With EAM (force field), we obtain for Co₃Pt₂ (P-3m1) (-0.75% biaxial strain in the (0001) plane) an energy difference ΔE with respect to the unstrained lattice of 1.517 meV/atom and a direction-averaged in-plane stress σip (positive for tension) of -2.502 GPa.
Calculations on Pd3SnSSe4 (P3m1) with r2SCAN+rVV10 yield a V/N of 19.8 Å³/atom.
With PBEsol+SOC, we obtain for VFeCoAg (Pmmm) (remark: doubtful) a computed bandgap energy of 0.00 eV.
Calculations on CoNi (R-3m) with LAK yield a net magnetic moment μ of 1.28 Bohr magnetons per atom. In the lab, CoNi (alloy, Fm-3m) shows a saturation moment per atom of 1.235 μB (magnetic induction).
With PET-OMat-S (machine-learned potential), we obtain for InAl₅P₃Sb₃ (P3m1) a bulk modulus B0 of 56 GPa.
With r²SCAN, we obtain for Mg2ZnCdO4 (C2/m) (on the lattice of Mg2ZnGeO4) a mean nearest-neighbour distance of 2.114 Å and an average distance from the Cd site to its 6 nearest neighbors of 2.298 Å.
Calculations on Ti₈Re (I4/mmm) with PBEsol yield a DOS within ~0.2 eV of EF of 1.848 states/eV per atom.
Calculations on Heusler TaCo₂Al with PBEsol yield a lattice parameter a of 5.887 Å, a mass density of 10.61 g/cm^3 and a mean nearest-neighbour distance of 2.549 Å. When TaCo2Al (Fm-3m) is measured, a = 5.927 Å (L2_1 (Heusler)).
Calculations on ordered Zr₁.₅Ti₀.₅VGe₂ (Amm2) with r2SCAN+rVV10 yield a V/N of 17.0 Å³/atom.
Calculations on La₂NiZrO₆ (R-3) (on the lattice of La2NiTiO6) with r2SCAN+rVV10 yield a largest local magnetic moment (spin contribution) of 1.654 Bohr magnetons.
With PBE+U, we obtain for RbK₂Co₃F₉ (P1) a V/N of 14.8 Å³/atom.
With AM05, we obtain for Co₂IrNi₃Ga₂ (P-4m2) (-0.75% biaxial strain in the (001) plane) a DOS within ~0.2 eV of EF of 0.905 states/eV per atom, a spin polarisation in the vicinity of the Fermi level of -49.11 % and a largest local magnetic moment (spin contribution) of 1.456 Bohr magnetons.
With r²SCAN, we obtain for TaAgCu (P4/nmm) a lattice parameter a of 2.785 Å, a cell length c of 12.18 Å, a mass density of 12.39 g/cm^3 and a mean nearest-neighbour distance of 2.745 Å.
Calculations on MgHg4SeTe4 (R3m) (on the lattice of MgCd4SeTe4) with r²SCAN yield a mean nearest-neighbour distance of 2.775 Å and an average distance from the Hg site to its 4 nearest neighbors of 2.802 Å.
With PBEsol, we obtain for Pt₄Fe₄Ga (I4/mmm) a c13 of 181.8 GPa, a c33 of 276.6 GPa, a c44 of 106.1 GPa, a largest local magnetic moment (spin contribution) of 2.736 Bohr magnetons, a Poisson's ratio (Voigt–Reuss–Hill average) of 0.349 and a polycrystalline longitudinal sound velocity of 4.607 km s⁻¹.
With PBEsol, we obtain for Cd₃Be₅S₄Se₄ (P3m1) (at 8 GPa) a hole effective mass mh* harmonically averaged over directions of 0.335 m0.